Calculated properties

We ran PBEsol on Sr2TiTaO6 in I4/m, No. 87 and found that its electronic density of states near the Fermi level (within about 0.4 eV) is 0.210 states/eV per atom.
We ran HSE06 on zinc-blende AlP in F-43m and found that its theoretical VBM–CBM gap is 2.39 eV. In experiments on it, the band gap is 2.45 eV (300 K, indirect).
When Hf3WC4 in R-3m is calculated with PBE, the electronic density of states near the Fermi level (within about 0.4 eV) is 0.222 states/eV per atom.
When Sb(Sn) (site 2 of 2) in a sheet of Sn3SiS8 (1 in every 6 substituted) is calculated with PBEsol, the energy of substitution is 0.95 eV.
When HfZrSe4 in P21/m, No. 11 is calculated with PBE+D3(BJ), the volume per atom is 24.3 A^3/atom.
We ran SevenNet-0 (machine-learned potential) on neutral In(Ga) in In2GaAlN4 in P3m1, No. 156 (32-atom simulation cell, with respect to the elemental phases) and found that its formation enthalpy is 1.09 eV.
We ran SevenNet-0 (machine-learned potential) on LaLuY2O6 in P3m1 and found that its formation energy per atom is -3.51 eV per atom.
When neutral v(Ga) (3-fold site) in RuGa3 in P42/mnm, No. 136 (32-atom simulation cell, Ru-rich chemical potentials) is calculated with AM05 (remark: doubtful: it includes the strain energy of another functional's geometry), the formation enthalpy is 2.44 eV.
When the (001) surface of β-lithium sulfate (film thickness 7.9 Å) is calculated with SCAN, the electron affinity χ is 0.83 eV.
We ran PBE on neutral v(Nb) (site 2 of 4) in HfTaNb4N6 in Amm2, No. 38 (24-atom supercell) and found that its electronic density of states near the Fermi level (within about 0.4 eV) is 0.278 states/eV per atom.
We ran HSE06@PBE on neutral v(N) (site 3 of 3) in GaAl5N6 in P31m, No. 157 (36-atom supercell) and found that its theoretical largest gap near EF is 2.935 eV, its theoretical electronic gap between occupied and empty levels is 0.637 eV, its total magnetic moment per cell is 0.999 Bohr magnetons and its largest local magnetic moment (spin contribution) is 0.128 Bohr magnetons.
We ran PBE on GaAs (gallium arsenide) in P63/mmc, No. 194 and found that its electronic density of states near the Fermi level (within about 0.4 eV) is 0.466 states/eV per atom.
When a two-dimensional (2D) nanosheet of Ga2TeSe in P-3m1, No. 164 (2L) is calculated with PBE+D3(BJ), the theoretical VBM–CBM gap is 1.06 eV. In experiments on GaTe0.5Se0.5 (alloy, monoclinic, C2/m), the band gap is 1.8 eV (nanostructure, photoluminescence).
We ran PBEsol on BaSr2Zr2Nb2O12 in R3m, No. 160 and found that its harmonic average of the effective mass of holes over crystal directions is 1.328 m₀.
When the (100) surface of Zr3RhCu2 in Cmmm, No. 65 (film thickness 9.1 Å) is calculated with PBE, the electronic density of states near the Fermi level (within about 0.2 eV) is 1.159 states/eV per atom.
We ran PBEsol on a neutral H interstitial in MoSi2-type FeAl2 in I4/mmm (27-atom cell) and found that its largest atomic shift in the host crystal is 0.207 Å.
When a two-dimensional (2D) nanosheet of H2P2ZrO6 is calculated with PBE, the VBM depth below vacuum is 6.54 eV.
When a two-dimensional (2D) nanosheet of SnPtS4 in P2/m, No. 10 (2L) is calculated with HSE06@PBE, the VBM depth below vacuum is 6.69 eV.
We ran PBEsol on HfSn2GeO8 in P2/m, No. 10 and found that its electron effective mass m* is 0.25 m₀.
When the (100) surface of TiNbO4 in I-4m2, No. 119 (film thickness 5.9 Å) is calculated with WC (remark: doubtful: it includes the strain energy of another functional's geometry), the surface energy is 0.80 J/m^2.
We ran rev-vdW-DF2 on a two-dimensional (2D) nanosheet of Sn2SSe3 in P21/m, No. 11 (2L) and found that its VBM depth below vacuum is 6.12 eV.
When a two-dimensional (2D) nanosheet of InGaSSe in P-3m1, No. 164 (2L) is calculated with r²SCAN+rVV10, the electron affinity χ is 4.52 eV.
We ran PBEsol on neutral Co(Al) in β-cobalt aluminide (32-atom supercell) and found that its electronic density of states near the Fermi level (within about 0.4 eV) is 0.591 states/eV per atom, its spin polarization P close to the Fermi level is -13.60 %, its total magnetic moment per cell is 2.857 Bohr magnetons and its largest local magnetic moment (spin contribution) is 1.508 Bohr magnetons.
When the (100) surface of Si5C in Imm2, No. 44 (film thickness 5.3 Å) is calculated with PBE (remark: doubtful: it includes the strain energy of another functional's geometry), the surface energy is 1.39 J/m^2.